According to GGA-PBEsol, NbW4 (I4/mmm, tetragonal) has a volume of 16.0 Å3/atom.

According to GGA-PBEsol, Sc2GeC (R3m) has a volume of 16.2 Å3/atom.

At the HSE level, WMoRuCu (Pmm2, orthorhombic) shows a volume of 14.1 Å3/atom.

At the OFR2 level, MgZr3N (Pmmm, orthorhombic) (12 GPa) shows a volume of 17.0 Å3/atom.

At the WC level, MgCd5S4Se2 (Cm, monoclinic) shows a volume of 25.4 Å3/atom.

At the GGA-PBEsol level, VAu (P4/nmm, tetragonal) shows a volume of 15.0 Å3/atom.

At the rVV10 level, SnPtS2TeSe (C2/m, monoclinic) shows a volume of 24.6 Å3/atom.

At the GGA-PBEsol level, Li3MoO3F3 (R3, rhombohedral) (6 GPa) shows a volume of 9.4 Å3/atom.

At the PBEsol+U level, Cs3PO2S2 (Imm2, orthorhombic) shows a volume of 29.2 Å3/atom.

At the PET-OMat-S (machine-learned potential) level, Sr2Ca2MgCdAs2Sb2 (Cm, monoclinic) shows a volume of 30.0 Å3/atom.

At the vdW-DF-C09 level, CaMg4Ge3 (P4/mmm) shows a volume of 22.0 Å3/atom.

At the MACE-MPA-0+D3(BJ) (machine-learned potential) level, Sc2SiGeTe6 (R3, rhombohedral) shows a volume of 28.7 Å3/atom.

According to rVV10, CsScS2 (P6_3/mmc, hexagonal) (under uniaxial strain of -4.5% in the [1-100] direction) has a volume of 25.4 Å3/atom.

According to MACE-MPA-0 (machine-learned potential), YRuO3 (Pnma, orthorhombic) (biaxially strained by +0.8% in the (010) plane) has a volume of 11.8 Å3/atom.

At the r²SCAN level, Mg2Zn3Se3Te2 (Cm, monoclinic) shows a volume of 26.6 Å3/atom.

At the SOGGA level, C49 HfSi2 (Cmcm) shows a volume of 15.7 Å3/atom. When HfSi2 (Cmcm) is measured, the volume is 16.23 Å³/atom (diffraction).

At the GGA-PBEsol level, Li2YGaTe4 (I-4, tetragonal) shows a volume of 32.6 Å3/atom.

According to r²SCAN+SOC, Ba3SnS4 (Pmm2) (at 4 GPa) has a volume of 27.9 Å3/atom.

At the HSE level, Nb4N5 (I4/m) (+1.6% biaxial strain in the (001) plane) shows a volume of 11.3 Å3/atom. Experiment gives unstrained Nb4N5 (I4/m) a volume of 11.28 Å³/atom (diffraction).

According to HSE, CoPdAg2In (P3m1, trigonal) (biaxially strained by +2.4% in the (0001) plane) has a volume of 19.1 Å3/atom.

According to HSE, Ba2AgGa (R3m, rhombohedral) has a volume of 42.5 Å3/atom.

At the r²SCAN level, NaCa4B3N6 (Im-3m, cubic) shows a volume of 13.5 Å3/atom.

According to rMS-RPBEl, Rh3As2 (P-3m1, trigonal) has a volume of 15.5 Å3/atom.

According to Stillinger-Weber (force field), CdZn3Se3Te (Pmm2, orthorhombic) (under uniaxial strain of +2.4% in the [010] direction) has a volume of 25.6 Å3/atom.

According to GGA-PBEsol, K2NaIrH6 (Fm-3m) (-1.6% biaxial strain in the (110) plane) has a volume of 12.5 Å3/atom.

At the MACE-MPA-0 (machine-learned potential) level, CrPt (P4/mmm, tetragonal) (remark: not the ground state) shows a volume of 14.4 Å3/atom.

According to TM, C3S (Ca3SiO5) (P-43m, cubic) has a volume of 13.7 Å3/atom. Experiment gives Ca3SiO5 (Cm) a volume of 13.36 Å³/atom (diffraction).

According to CHGNet 0.3.0+D3(BJ) (machine-learned potential), yavapaiite-type BaHfP2O8 has a volume of 15.0 Å3/atom.

According to r²SCAN, AlInGa2N2As2 (Pm, monoclinic) (biaxially strained by +4.5% in the (001) plane) has a volume of 18.3 Å3/atom.

At the GAM level, MoVC (P21/m) shows a volume of 11.5 Å3/atom.

At the r²SCAN level, Hf2AlC MAX phase (P63/mmc) shows a volume of 16.5 Å3/atom.

According to PET-MAD-S 1.6 (machine-learned potential), copper(I) tetrathiophosphate (Cu3PS4) (Pmn2_1, orthorhombic) (biaxially strained by +1.6% in the (001) plane) has a volume of 17.6 Å3/atom. In experiments on unstrained Cu3PS4 (Pmn21), the volume is 17.52 Å³/atom (diffraction).